Simulation summary

| formula | symmetry | observed | theory | volume per atom [Å³ per atom] |
|---|---|---|---|---|
| Sc₃WMn₈ intermetallic | No. 1 | - | r²SCAN | 16 |
| C₅H₉CdClN₂S₃ | No. 2 | volume 13.96 Å³/atom (293 K, diffraction) | r2SCAN+rVV10 | 13 |
| indium aluminum bromide InAl₂Br₈ | No. 12 | - | r2SCAN+rVV10 | 33 |
| CaCo₂P₂O₈ | No. 2 | - | r2SCAN+U | 13 |
| ScZr₂Cu intermetallic | No. 99 | - | r²SCAN | 20 |
| Sr₂MgAu₃Zn₄ intermetallic | No. 115 | - | r²SCAN | 21 |
| vanadium chromium boride VCr₂B₂ | No. 127 | - | r²SCAN | 9 |
| CrMn2Ni | P4/mmm | - | r²SCAN | 13 |
| Sr₆Au₅ intermetallic | No. 71 | - | r²SCAN | 30 |
| yttrium nickel boride Y₂Ni₆B | No. 166 | - | r²SCAN | 13 |
| TaPd₂Au intermetallic | No. 47 | - | r²SCAN | 16 |
| Au₇Ga₃Sn intermetallic | No. 12 | - | r²SCAN | 19 |
| 2H-tantalum disulphide | - | volume 19.18 Å³/atom (diffraction) | r2SCAN+rVV10 | 20 |
| ScPtCu4 | F-43m | - | r²SCAN | 13 |
| Sc4Ag3Sn | P4/mmm | - | r²SCAN | 21 |
| cesium indium bromide CsIn₂Br₃ | No. 26 | - | r2SCAN+rVV10 | 36 |